First-principles data

1. PtPdNi2Si2 [P4mm], -0.8% uniaxial strain along [001]: GGA-PBEsol phonon contribution to the basal-plane electrical resistivity at room temperature 10.07 μΩ·cm, 300 K lattice-scattering resistivity along c 12.64 μΩ·cm, electron-phonon coupling strength λ 0.120, mean free path le of conduction electrons at room temperature 25.88 nm
2. Ta₃Ru₂In₃ [#189]: GGA-PBEsol (remark: doubtful) phonon contribution to the basal-plane electrical resistivity at room temperature 259.4 μΩ·cm, 300 K lattice-scattering resistivity along c 119.1 μΩ·cm, electron-phonon coupling strength λ 0.783, mean free path le of conduction electrons at room temperature 3.441 nm
3. LaIrGaN [#129], lattice parameters set to LaPtGaN values: GGA-PBEsol phonon contribution to the basal-plane electrical resistivity at room temperature 44.37 μΩ·cm, 300 K lattice-scattering resistivity along c 152.8 μΩ·cm, electron-phonon coupling strength λ 0.694, mean free path le of conduction electrons at room temperature 3.664 nm
4. Cu₃Sn [#194]: r²SCAN phonon contribution to the basal-plane electrical resistivity at room temperature 7.752 μΩ·cm, 300 K lattice-scattering resistivity along c 6.540 μΩ·cm, electron-phonon coupling strength λ 0.315, mean free path le of conduction electrons at room temperature 14.23 nm; vs lab value: Cu3Sn (Cmcm): resistivity = 8.93 μΩ cm (polycrystal, 295 K, van der Pauw)
5. HfTiBS [R3m]: r²SCAN phonon contribution to the basal-plane electrical resistivity at room temperature 25.79 μΩ·cm, 300 K lattice-scattering resistivity along c 116.8 μΩ·cm, electron-phonon coupling strength λ 0.411, mean free path le of conduction electrons at room temperature 4.542 nm
6. Ta₂RhNiCu₂Al₂ [#115], lattice parameters set to Hf₂RhNiCu₂Al₂ values: GGA-PBEsol phonon contribution to the basal-plane electrical resistivity at room temperature 58.52 μΩ·cm, 300 K lattice-scattering resistivity along c 67.25 μΩ·cm, electron-phonon coupling strength λ 0.462, mean free path le of conduction electrons at room temperature 3.714 nm
7. Pd₄CuAl₃ [#123]: r²SCAN phonon contribution to the basal-plane electrical resistivity at room temperature 7.392 μΩ·cm, 300 K lattice-scattering resistivity along c 8.299 μΩ·cm, electron-phonon coupling strength λ 0.330, mean free path le of conduction electrons at room temperature 15.76 nm
8. MoSn₂ [#140]: r²SCAN phonon contribution to the basal-plane electrical resistivity at room temperature 21.82 μΩ·cm, 300 K lattice-scattering resistivity along c 30.91 μΩ·cm, electron-phonon coupling strength λ 0.182, mean free path le of conduction electrons at room temperature 12.37 nm
9. TaNb₂Mo₃ [#123]: r²SCAN phonon contribution to the basal-plane electrical resistivity at room temperature 4.616 μΩ·cm, 300 K lattice-scattering resistivity along c 5.658 μΩ·cm, electron-phonon coupling strength λ 0.281, mean free path le of conduction electrons at room temperature 14.97 nm
10. Pt [Fm-3m], +3% uniaxial strain along [111], other dimensions held: r²SCAN phonon contribution to the basal-plane electrical resistivity at room temperature 12.12 μΩ·cm, 300 K lattice-scattering resistivity along c 15.11 μΩ·cm, electron-phonon coupling strength λ 0.855, mean free path le of conduction electrons at room temperature 4.205 nm; vs lab value: unstrained Pt (Fm-3m): resistivity = 10.6 μΩ cm (bulk), electron–phonon coupling constant = 0.6 (empirical, from tunnelling, Tc and specific heat); unstrained Pt (fcc, Fm-3m): resistivity = 9.8 μΩ cm (273 K)
11. RuIr₃O₈ [#148]: r²SCAN phonon contribution to the basal-plane electrical resistivity at room temperature 20.54 μΩ·cm, 300 K lattice-scattering resistivity along c 27.41 μΩ·cm, electron-phonon coupling strength λ 0.331, mean free path le of conduction electrons at room temperature 5.181 nm
12. MgRh₂ZnGa₂ [#164]: r²SCAN phonon contribution to the basal-plane electrical resistivity at room temperature 17.01 μΩ·cm, 300 K lattice-scattering resistivity along c 27.34 μΩ·cm, electron-phonon coupling strength λ 0.604, mean free path le of conduction electrons at room temperature 5.540 nm